compound	space group	method	high-frequency dielectric constant (HSE06)	expt.
Ti(SeO3)2	Pa-3	HSE06, on the structure from r2SCAN+rVV10	3.85	-
germanium disulphide (GeS2)	P4_2/nmc	HSE06, on the structure from r2SCAN+rVV10	5.40	-
diantimony trisulfide (Sb2S3)	R-3m	HSE06, on the structure from r2SCAN+rVV10	14.61	Sb2S3 (Pnma): electronic permittivity 7.2 (in the basal plane, 320 K, infrared reflectance)
B1 K3 O13 V4	P3	HSE06, on the structure from HSEsol	3.46	-
GdCuO3	Pbcm	HSE06, on the structure from r2SCAN	5.37	-
tin(II) oxide (SnO)	Pmn2_1	HSE06, on the structure from r2SCAN+rVV10	6.12	-
Ca1 Cd3 O12 Sn2 Ti2	P1	HSE06, on the structure from HSEsol	4.65	-
Zn2TiGeN4	I-4	HSE06, on the structure from r2SCAN	5.97	-
gallium mononitride (GaN)	I432	HSE06, on the structure from r2SCAN	3.77	GaN (wurtzite, P63mc): electronic permittivity 5.47 (300 K)
TiVO3 (titanium vanadium oxide)	R-3	HSE06, on the structure from r2SCAN+U	7.71	-
ordered SrZr0.5Ti0.5B2O6	R-3	HSE06, on the structure from r2SCAN	3.28	-
boron nitride (BN)	Pm-3n	HSE06, on the structure from r2SCAN	2.63	BN (F-43m): electronic permittivity 4.5
calcium metatantalate (CaTa2O6)	P-31m	HSE06, on the structure from r2SCAN	3.74	-
GdAu3O6 (gadolinium gold oxide)	R-3	HSE06, on the structure from r2SCAN	5.69	-
Cr16O23 (chromium oxide)	C2	HSE06, on the structure from r2SCAN+U	6.61	-
chromium sesquioxide (Cr2O3)	R-3c	HSE06, on the structure from r2SCAN+U	5.26	electronic permittivity 6.5 (square of refractive index)
aluminium nitride (AlN)	R-3c	HSE06, on the structure from r2SCAN	3.41	AlN (P63mc): electronic permittivity 4.6
Ir1 Mg1 S3 Sb1	P2_1	HSE06, on the structure from r2SCAN+rVV10	10.12	-
Nb2VO4	Pnnm	HSE06, on the structure from r2SCAN+U	9.05	-
calcium dioxide (CaO2)	C2/c	HSE06, on the structure from r2SCAN	3.02	-
Föppl-structure dilithium peroxide	-	HSE06, on the structure from r2SCAN	2.74	-